DFT (r2SCAN) run on Mn11Sb8(100) slab (space group No. 62) (remark: perhaps lowered by a distortion) finished: specific surface energy = 0.5 J/m²
DFT (r2SCAN) run on LaIn3S6 (space group P21/m) finished: cell volume per atom = 23 Å3/atom
hybrid DFT (HSE06) run on ordered Sc0.5Ga0.5N (space group No. 26) finished: cell volume per atom = 13 Å3/atom
G0W0 with spin-orbit coupling run on Ca18Sr8BaO27 (space group No. 166) finished: theoretical band gap = 5.8 eV
DFT (r2SCAN) run on TiGaGe (space group Cmcm), (010) surface finished: work function φ = 4.2 eV
r²SCANh run on NbSn16Ca7O32 (space group No. 8) (remark: the magnetic order is undecided) finished: largest atomic magnetic moment = 1.24 μ_B, magnetization = 0.04 T
DFT (r2SCAN) run on elpasolite SmNaRb2F6 (remark: 4f levels left out) finished: theoretical band gap = 7.4 eV
r²SCAN+rVV10 run on Cu8Si (space group I4/mmm) finished: cell volume per atom = 11 Å3/atom
DFT (r2SCAN) run on TcPdAl2 (space group P4/mmm), (112) surface finished: specific surface energy = 2.3 J/m²
DFT (r2SCAN) run on Ni2HfB2(103) slab (space group No. 139), spin-unpolarized finished: work function φ = 4.3 eV
DFT (r2SCAN) run on GaY6Se5(131) slab (space group No. 12) finished: work function φ = 2.8 eV
DFT (r2SCAN) run on AgAsO3 (space group No. 148) finished: calculated density = 6.41 g/cm^3, formation energy ΔEcp relative to the most competing phases = -25 meV per atom, atomization energy per atom = 3.81 eV/atom
r²SCAN+rVV10 run on ordered SnTe0.75S0.25 (space group No. 13) finished: E_f = -0.3 eV/atom
DFT (r2SCAN) run on B2 CdCa finished: cell volume per atom = 28 Å3/atom
an estimate of Ce³⁺'s light (PBEsol ΔSCF and a learned potential's force constants) run on BaAl2Se4 (space group Cccm) finished: estimated ΔE_Stokes(Ce³⁺) = 0.16 eV, estimated FWHM of each of the two Ce³⁺ emission bands at 300 K = 156 meV
r²SCAN+rVV10 run on AgGe3Te4 (space group Pm-3m) finished: calculated density = 6.76 g/cm^3, formation energy ΔEcp relative to the most competing phases = 44 meV per atom, atomization energy per atom = 3.18 eV/atom, D(EF) = 0.30 per eV per atom
DFT (r2SCAN) run on bilayer manganite Mn2NdSr2O7 finished: bulk modulus B0 = 159 GPa
DFT (r2SCAN) run on Sc2Zr3N4 (space group C2/m) finished: weighted surface energy γ̄ (Wulff shape) = 1.56 J/m², area fraction of the dominant facet family in the Wulff shape = 64 %, flatness of the equilibrium crystal shape = 1.051, elongation of the Wulff polyhedron = 1.02, sphericity of the Wulff shape = 0.83, 5 nm particle formation energy = -1.655 eV/atom
DFT (r2SCAN) run on InLi5Se4 (space group No. 11) finished: ε∞ (r2SCAN) = 5.02
DFT (r2SCAN) run on Dy2TeS2 (space group No. 62) (remark: 4f moments left out) finished: net spin moment = 0.0 μB/atom
r²SCAN+rVV10 run on Pt4Te3I4 (space group No. 2) finished: E_f = -0.3 eV/atom
DFT (r2SCAN) run on In2Ag3Ba2 (space group No. 63) finished: cell volume per atom = 29 Å3/atom
DFT (r2SCAN) run on Nb2Ba4O9 (space group No. 174) finished: E_f = -3.1 eV/atom
DFT (r2SCAN) run on BeTa (space group No. 63) finished: cell volume per atom = 13 Å3/atom